[DFT-r2SCAN] L12 TaRh3 in Pm-3m, cubic: bulk elastic modulus = 287 GPa
[DFT-r2SCAN] rock-salt zirconium nitride in Fm-3m, cubic: bulk elastic modulus = 264 GPa [observed: bulk modulus 248 GPa]
[DFT-PBE] Nd4Ni5Ga3 in Pm: bulk elastic modulus = 80 GPa
[r2SCAN+rVV10] Na3Au3Sb2 in R-3m, rhombohedral: bulk elastic modulus = 36 GPa
[DFT-r2SCAN] LiYbAlF6 in P-31c, trigonal: bulk elastic modulus = 74 GPa
[DFT-r2SCAN] Ni5PdSbTe2 in I4mm, tetragonal: bulk elastic modulus = 110 GPa
[DFT-PBE] Ce2Co5B2 in R-3m, rhombohedral: bulk elastic modulus = 172 GPa
[DFT-r2SCAN] Ba2ZnO2I2 in C2/m, monoclinic: bulk elastic modulus = 32 GPa
[DFT-r2SCAN] NiOsAl2 in I4/mmm, tetragonal: bulk elastic modulus = 212 GPa
[DFT-r2SCAN] Li2EuSn in Fm-3m, cubic: bulk elastic modulus = 35 GPa
[DFT-r2SCAN] Ti4VW4 in I4/mmm, tetragonal: bulk elastic modulus = 184 GPa
[DFT-r2SCAN] NaBaW2O6 in P4/mmm, tetragonal: bulk elastic modulus = 212 GPa
[DFT-PBE] double perovskite Sr2AlSbO6: bulk elastic modulus = 155 GPa
[DFT-r2SCAN] NiSi in Pmmn: bulk elastic modulus = 185 GPa [observed: bulk modulus 162 GPa (powder, 300 K, diamond anvil cell XRD to 44 GPa)]
[DFT-r2SCAN] LiMoB4 in P6/mmm, hexagonal: bulk elastic modulus = 163 GPa
[DFT-PBE] Tm2Pt4CdIn in P4/mmm: bulk elastic modulus = 126 GPa
[DFT-PBE] AlB2-type yttrium diboride: bulk elastic modulus = 165 GPa
[DFT-r2SCAN] trinickel boride (Ni3B) in Pnma, orthorhombic: bulk elastic modulus = 251 GPa
[DFT-r2SCAN] Tb3NiAl5 in P-62m: bulk elastic modulus = 87 GPa
[DFT-r2SCAN] lanthanum fluoride (LaF3) in P6_3/m, hexagonal: bulk elastic modulus = 54 GPa [observed: LaF3 (P-3c1): bulk modulus 100 GPa]
[r2SCAN+rVV10] Tl2HgO2 in P2_1/c, monoclinic: bulk elastic modulus = 28 GPa
[DFT-r2SCAN] LaCo2Ni2B4 in P-4: bulk elastic modulus = 190 GPa
[DFT-r2SCAN] GdCrRu4Si3 in P4/nmm, tetragonal: bulk elastic modulus = 183 GPa
[DFT-r2SCAN] MgHfSn in P6_3/mmc, hexagonal: bulk elastic modulus = 86 GPa